DFT results

According to HSE06, MgCN2 (P6_3/mmc, No. 194) has a theoretical energy gap of 4.9 eV.
At the TASK level, Ti2Pt2GeSi (R3m, No. 160) (uniaxial [0001] strain of -2.25%, laterally clamped) shows a theoretical energy gap of 1.1 eV.
According to HSE06+D3(BJ), 4H-SnS2 (P6_3mc, No. 186) has a theoretical energy gap of 2.2 eV. When SnS2 (P63mc) is measured, the band gap is 2.22 eV (4-layer polytype, optical absorption).
According to optB86b-vdW, Pb2SnSe3 (Immm, No. 71) (in the Pb2SnS3 lattice) has a theoretical energy gap of 0.0 eV. Experimentally, Pb2SnSe3 (alloy, Fm-3m) has a band gap of 0.1 eV (film, doped, 2 K, infrared Landau-level magneto-spectroscopy).
According to HSE06, ilmenite-type MgGeO3 (R-3, No. 148) has a theoretical energy gap of 5.9 eV. In experiments on MgGeO3 (Pbca), the optical gap is 5.68 eV (polycrystal, 295 K, diffuse reflectance).
At the DD-RSH-CAM level, CdZn4Te5 (P3m1, No. 156) (+2% biaxial strain parallel to (0001), zero out-of-plane strain) shows a theoretical energy gap of 2.1 eV.
At the MS0 level, Ca3W2P6 (I4/mmm, No. 139) shows a theoretical energy gap of 0.0 eV.
According to M06-SX, WHfSe3Te (P3m1, No. 156) has a theoretical energy gap of 0.0 eV.
According to B1WC, Al5P4Sb (I-4, No. 82) (under biaxial strain of -4.5% in the (001) plane) has a theoretical energy gap of 1.7 eV.
According to HSE06, Mg2HgSTe2 (Imm2, No. 44) has a theoretical energy gap of 1.8 eV.
According to HSE03+SOC, Y2InGe (Amm2, No. 38) has a theoretical energy gap of 0.0 eV.
According to HSE06, YCuPdIn (F-43m) (on the lattice of YPtPdIn) has a theoretical energy gap of 0.0 eV.
According to WC, ScRhTe (F-43m) has a theoretical energy gap of 0.5 eV.
According to HSE06, Ca3GeO (Imma, No. 74) (under biaxial strain of +1.5% in the (001) plane) has a theoretical energy gap of 0.6 eV. As measured, Ca3GeO (Imma) has an optical gap of 0.8 eV (from a Tauc plot for a direct gap, at room temperature, by diffuse reflectance, on a pressed powder).
According to SCAN, PdIn (P6/mmm) has a theoretical energy gap of 0.0 eV. In experiments on PdIn (B2, Pm-3m), the band gap is 0 eV (a metal, no gap).
According to HSE06+D3(BJ), Cu2TeI5Br (P1, No. 1) has a theoretical energy gap of 2.0 eV.
According to HSE06, K2SrSnTe4 (I-42m) has a theoretical energy gap of 1.8 eV.
According to HSE06, Hf2GaP (P6_3/mmc, No. 194) has a theoretical energy gap of 0.0 eV.
At the HSE03 level, Sr2Mg2Ag2Si3Ge (C2, No. 5) shows a theoretical energy gap of 0.0 eV.
According to LDA, Hf3ZrV2N6 (P-6m2, No. 187) (in the Hf3ZrNb2N6 lattice) has a theoretical energy gap of 0.0 eV.
According to HSEsol, Mg2Hg2Se3Te (P3m1) (+1% biaxial strain in the (0001) plane) has a theoretical energy gap of 0.8 eV.
According to HSE06+D3(BJ), In2Te5 (C2/m, No. 12) (uniaxial strain ε = +2.25% along [010]) has a theoretical energy gap of 0.9 eV.
According to r2SCAN0, In6NP4As (R3) (+2% biaxial strain in the (0001) plane) (remark: doubtful) has a theoretical energy gap of 1.1 eV.
At the AM05 level, Ti2Cr (Cmcm, No. 63) shows a theoretical energy gap of 0.0 eV.
At the HSE06 level, LaCoH6 (R-3m, No. 166) shows a theoretical energy gap of 3.1 eV.
At the HSE06 level, BaZn2GaSi (I4mm, No. 107) shows a theoretical energy gap of 0.0 eV.
At the HSE12s level, Ru2CuAl9 (P-3m1, No. 164) shows a theoretical energy gap of 0.0 eV.
At the HSE12 level, YPd2Al (P6_3/mmc, No. 194) (at p = 3 GPa) shows a theoretical energy gap of 0.0 eV.
At the LDA level, CaNiCu4 (P-6m2, No. 187) shows a theoretical energy gap of 0.0 eV.
According to GW (G0W0@r2SCAN), HP-Bi2O3 (under biaxial strain of -0.8% in the (0001) plane) has a theoretical energy gap of 2.4 eV. In experiments on unstrained Bi2O3 (α, monoclinic, P21/c), the band gap is 2.85 eV.
According to HSE06, CaZn3SeTe3 (R3m) (-0.8% biaxial strain in the (0001) plane) has a theoretical energy gap of 2.2 eV.
At the RS-DDH level, MgZnO2 (R-3m, No. 166) shows a theoretical energy gap of 5.2 eV. In the lab, Mg0.5Zn0.5O (alloy) shows a band gap of 4.5 eV (film).